PET-OMat-S (machine-learned potential) run on LaB2C2 (P4/mbm), -1% biaxial strain in the (001) plane finished: volume = 11.4 Å³/atom [observed: unstrained LaB2C2 (P4/mbm): volume = 11.55 Å³/atom (diffraction)]
DFT (PBEsol) run on HfZr2NbO8 (#115), -3% (110) biaxial strain finished: lattice constant a = 3.539 Å, lattice constant c = 9.915 Å, density = 7.790 g/cm³, mean distance to the nearest neighbour = 2.063 Å, shortest distance from Zr to its first shell of neighbours = 2.072 Å, longest distance from Zr to its first shell of neighbours = 2.074 Å
DFT (r2SCAN) run on In2Ti3VO9 (C2/m) finished: magnetic moment = 0.07 μB/atom
DFT (PBEsol) run on GdNi3B (#221) finished: magnetic moment = 1.45 μB/atom
r2SCAN+D3(BJ) run on Mo4S4SeTe3 (#6), -0.5% (001) biaxial strain finished: lattice constant a = 5.667 Å, lattice constant b = 3.298 Å, lattice constant c = 13.68 Å, density = 6.329 g/cm³, mean distance to the nearest neighbour = 2.481 Å, shortest distance from Se to its first shell of neighbours = 2.536 Å
DFT (LDA) run on Co2GeSi (#123) finished: magnetic moment = 0.18 μB/atom
MEAM (force field) run on MnFe2Co8Ni (#35) (remark: without LO-TO splitting) finished: highest zone-center phonon = 285 cm-1
DFT (PBE) run on Ca3CTe (Pm-3m) finished: computed band gap = 0.00 eV
hybrid DFT (HSE06) run on Ge3Si3N8 (#166) finished: computed smallest direct gap = 4.005 eV
DFT (PBE) run on MgZn2-type W2Ni3Si, -0.5% uniaxial strain parallel to [0001] finished: lattice constant a = 4.757 Å, lattice constant c = 7.508 Å, density = 12.91 g/cm³, mean distance to the nearest neighbour = 2.465 Å, shortest distance from Si to its first shell of neighbours = 2.339 Å, longest distance from Si to its first shell of neighbours = 2.339 Å
r2SCAN+rVV10 run on Zn2SeTe (#12) finished: computed band gap = 0.00 eV [observed: ZnSe0.5Te0.5 (alloy, F-43m): band gap = 2.12 eV]
DFT (PBEsol) run on ZrTiO4 (#65), +1.6% (100) biaxial strain (remark: without LO-TO splitting) finished: highest zone-center phonon = 763 cm-1 [observed: unstrained ZrTiO4 (alloy, Pbcn): highest zone-centre phonon = 799 cm⁻¹ (Raman spectroscopy)]
DFT (PBE) run on ZrTiN2 (#123), +1% uniaxial strain parallel to [001] finished: density of states within about 0.2 eV of the Fermi level = 0.436 states/eV per atom, energy relative to the unstrained cell = 1.429 meV/atom, uniaxial stress, positive in tension = 4.423 GPa
DFT (PBE) run on Li3CaMnP3 (#148) finished: density = 2.381 g/cm³, mean distance to the nearest neighbour = 2.397 Å, lattice constant a = 6.841 Å, lattice constant c = 21.55 Å, mean distance from the P site to its first shell of neighbours = 2.196 Å
DFT (PBEsol) run on CdMgGa4O8 (F-43m), +2% biaxial strain in the (001) plane, other dimensions held (remark: doubtful) finished: hole mass (harmonic mean over directions) = 1.011 m_e
DFT (r2SCAN) run on AlNbO4 (#65), +2.4% (010) biaxial strain finished: energy relative to the unstrained cell = 20.14 meV/atom, mean in-plane stress, positive in tension = 12.71 GPa
DFT (PBE) run on TiVO4 (I-4m2), started as F222 finished: magnetic moment = 0.17 μB/atom
DFT (PBEsol) run on YScSi2O7 (#5), with the lattice vectors of YLuSi2O7 finished: mean distance to the nearest neighbour = 1.747 Å, mean distance from the Sc site to its 6 nearest neighbours = 2.148 Å
SCAN run on TiHf2NbO8 (Pmmm), +2.4% biaxial strain in the (100) plane, other dimensions held (remark: doubtful) finished: density of states within about 0.4 eV of the Fermi level = 0.225 states/eV per atom, spin polarisation near the Fermi level = 41.81 %
SevenNet-l3i5+D3(BJ) (machine-learned potential) run on TiSiO4 (Cmmm) (remark: without LO-TO splitting) finished: highest zone-center phonon = 816 cm-1
DFT (PBEsol) run on nitratine (NaNO3) (#167), strained +2.25% in shear between [0001] and [11-20] finished: mean distance to the nearest neighbour = 1.483 Å, shortest distance from Na to its first shell of neighbours = 2.380 Å, longest distance from Na to its first shell of neighbours = 2.426 Å
DFT (PBE) run on TiTaW2N4 (#10), at 2.5 GPa finished: computed band gap = 0.00 eV
PBE+U run on K2Cr2Sb2O7 (C2/m) finished: lattice constant a = 9.988 Å, lattice constant b = 6.268 Å, lattice constant c = 8.218 Å, β of the conventional cell = 91.00 °
DFT (PBE) run on AlInPAs (#160), +1.6% (11-20) biaxial strain finished: computed smallest direct gap = 0.779 eV